Computed values

| crystal | symmetry | case | functional | volume [Å3/atom] | measured |
|---|---|---|---|---|---|
| hcp Mg | P63/mmc | at 3 GPa | PET-OMat-S (machine-learned potential) | 21.0 | Mg (P63/mmc) at ambient pressure: volume 23.24 Å³/atom (diffraction) |